Simulation summary

CdHgSTe(11-20) slab [P3m1], 6.5 Å thick film by PBEsol => EA 4.00 eV
WTe2 [Pmn21], sheet, 1 layer by r2SCAN+rVV10 (remark: doubtful) => E_vac − EF 4.48 eV; vs expt.: WTe2 (Pmn21): work function = 4.9 eV ((001) face, laser ARPES)
Mo3WN2(100) slab [Imm2], 6.3 Å thick film by MACE-MPA-0 (machine-learned potential) => γ_surf 2.06 J/m2
Si3Ge2C3 [Fmm2], (110) surface, 4.7 Å film by PBEsol => mean nearest-neighbor separation 1.890 Å, geometric slab thickness excluding atomic radii 4.504 Å, shortest interatomic contact 1.769 Å
C49 titanium disilicide(001) slab [Cmcm], 7.1 Å thick film by LDA => density of states N(E) averaged over approximately EF ± 0.2 eV 0.451 states/eV per atom
ZnMgO2(110) slab [P4/mmm], 10.7 Å thick film by PBE0@PBE => calculated direct band gap 4.760 eV; vs expt.: ZnMgO2 (alloy, P63mc): band gap = 4.5 eV (film)
NiPtS2 [R3m] by rev-vdW-DF2 => density of states N(E) averaged over approximately EF ± 0.2 eV 0.589 states/eV per atom, average band velocity magnitude at EF 4.784 10⁵ m/s
Al8Mo3 [C2/m] by r2SCAN => density of states N(E) averaged over approximately EF ± 0.4 eV 0.164 states/eV per atom
TlCsClI [P4mm], Se_Cl center, with 12.5% selenium by PBE => total magnetization of the cell 1 μB, largest single-site spin moment (m_max) 0.199 μB
Ca2SrAsBr3 [P4/mmm] by LAK => hole eff. mass (directional harmonic avg.) 0.414 m0, mixing energy relative to Ca3AsBr3 and Sr3AsBr3 in the Pm-3m structure 20.29 meV/atom
KGdOSe [R3m] by SevenNet-l3i5 (machine-learned potential) => lowest zone-centre optic mode frequency (negative when imaginary) 81.40 cm-1
BiInNi2(100) slab [Pmn2_1], 4.1 Å thick film by PBE => E_vac − EF 3.97 eV
CaHfPt2 [Amm2], (010) surface, 8.5 Å film by LDA => density of states N(E) averaged over approximately EF ± 0.2 eV 0.650 states/eV per atom
InGaN2 [R3m], (11-20) surface, 8.5 Å film by PBE => EA 4.64 eV
RuNi [P4/mmm] by vdW-DF-cx (remark: doubtful: it includes the strain energy of another functional's geometry) => E_f 0.16 eV/atom
GeSb2Se2Te2 [R3m] by rev-vdW-DF2 => calculated energy gap 0.25 eV
Cd2PI(11-20) slab [P3m1], 8.7 Å thick film by PBEsol+D3 => ionization potential (IP) 5.29 eV
Zr2CN [R-3m], P_N center, 1 out of 7 by MACE-MPA-0 (machine-learned potential) => substitution energy E_sub 2.21 eV
MgLiP [P-62m], (10-10) surface, 5.7 Å film by RPBE (remark: doubtful: it includes the strain energy of another functional's geometry) => γ_surf 0.85 J/m2
Tl2O (thallium(I) oxide), neutral V_O center in a sheet, supercell size: 36 atoms by r2SCAN+D3(BJ)-ATM => EA 3.75 eV
VTiO4(100) slab [Cmmm], 9.8 Å thick film by PBE => γ_surf 0.55 J/m2
ZrHf3S8 [P-3m1], 2D form, layer count 1 by revPBE => ionization potential (IP) 6.29 eV
La2YS3 [Immm] by PBE => mean bond length at the Y site for 6-fold coordination 2.821 Å
Mo3WSe8 [P-6m2], neutral W_Mo center (site 1 of 2), vs. pure elements, 48 atoms/cell by LDA (remark: doubtful: it includes the strain energy of another functional's geometry) => energy of formation 0.36 eV